Computed values

compound, symmetry, case, measured, method, result
ReSeTe, -, 2D sheet, -, GGA-PBE, N(E) within ~0.2 eV of EF 0.293 states/eV per atom
La2BiSb3, Aem2, -2% biaxial strain in the (001) plane, -, PET-MAD-S 1.6 (machine-learned potential), mean atomic volume 30.6 Å³ per atom
wurtzite AlP, "P63mc, No. 186", -, "AlP (F-43m): band gap = 2.45 eV (300 K, indirect absorption edge)", mBJ, calculated VBM–CBM gap 2.71 eV
ordered AlP0.5Sb0.5, "P3m1, No. 156", -1.5% [11-20] uniaxial strain, -, MS2, conduction-band effective mass 0.19 m_0